DFT results

When the (100) face of beta-BaCu2S2 (3.9 Å thick film) is calculated with rev-vdW-DF2, the conduction band minimum below the vacuum level is 2.35 eV.

When the (010) face of ordered In0.75Ga0.25P0.5As0.5 (Cm, monoclinic) (4.2 Å thick film) is calculated with PBEsol, the conduction band minimum below the vacuum level is 3.66 eV.

We ran r2SCAN+D4 on a 2D sheet of aluminum trichloride (C2/m, monoclinic) (1-layer-thick film) and found that its conduction band minimum below the vacuum level is 1.98 eV.

We ran HSE06 on the (110) face of zinc-blende gallium(III) nitride (F-43m, cubic) (9.7 Å thick film) and found that its conduction band minimum below the vacuum level is 3.90 eV. Experiment gives GaN (P63mc) an electron affinity of 4.1 eV (n-type).

When the (101) face of bismuth oxyselenide (I4/mmm, tetragonal) (3.7 Å thick film) is calculated with PBE, the conduction band minimum below the vacuum level is 3.46 eV.

We ran PBE on the (001) face of BaAg2SnS4 (I222, orthorhombic) (4.2 Å thick film) and found that its conduction band minimum below the vacuum level is 3.79 eV.

We ran PBEsol on the (100) surface of BaHCl (P4/nmm) (8.7 Å film) and found that its conduction band minimum below the vacuum level is 1.29 eV.

We ran BLYP on a sheet of 2H-WS2 (P63/mmc) (1 layer) and found that its conduction band minimum below the vacuum level is 3.57 eV. In the lab, WS2 (R3m) shows an electron affinity of 3.62 eV (film, 1 layer, inverse photoemission with UPS).

We ran PBE on the (001) face of MgZr2O5 (Cmcm, orthorhombic) (5.2 Å thick film) and found that its conduction band minimum below the vacuum level is 1.90 eV.

When a (101) film of Sc2BiO4Br (about 7 Å thick (on the ordered crystal's own axes)) is calculated with HSEsol, the conduction band minimum below the vacuum level is 2.18 eV.

We ran PBE on the (11-20) face of ordered Si0.5Ge0.5 (R-3m, rhombohedral) (5.9 Å film with H-terminated surfaces) and found that its conduction band minimum below the vacuum level is 3.33 eV.

We ran LDA on the (010) face of CdMnZnTe3 (Imm2, orthorhombic) (8.8 Å thick film) and found that its conduction band minimum below the vacuum level is 4.58 eV.

When the (001) surface of alpha-cristobalite SiO2 (P43212) (7.0 Å film) is calculated with PBE, the conduction band minimum below the vacuum level is 4.40 eV. Experimentally, SiO2 (phase not stated) has an electron affinity of 0.9 eV.

When the (111) face of cuprite (dicopper oxide) (9.8 Å thick film) is calculated with PBE, the conduction band minimum below the vacuum level is 4.26 eV. Experiment gives Cu2O (cuprite, Pn-3m) an electron affinity of 3.3 eV (approximate).

We ran HSE06@PBE on the (110) surface of AlN (F-43m) (4.6 Å film) and found that its conduction band minimum below the vacuum level is 3.24 eV. In experiments on AlN (P63mc), the electron affinity is 1.9 eV.

When a 2D sheet of HfSn2Se6 (C2/m, monoclinic) (1-layer-thick film) is calculated with HSE06@PBE, the conduction band minimum below the vacuum level is 5.30 eV.